First-principles data

formula, space group, theory, remark, result, experiment
BiSeBr, P21/m, optPBE-vdW, -, theoretical smallest direct gap 1.510 eV, "BiSeBr (Pnma): smallest direct gap 1.54 eV (film, room-temperature photoluminescence peak)"
RuBi4Br2, I4/m, TASK, doubtful: the cell's symmetry or starting geometry may have kept it from a lower structure, theoretical band gap 0.96 eV, -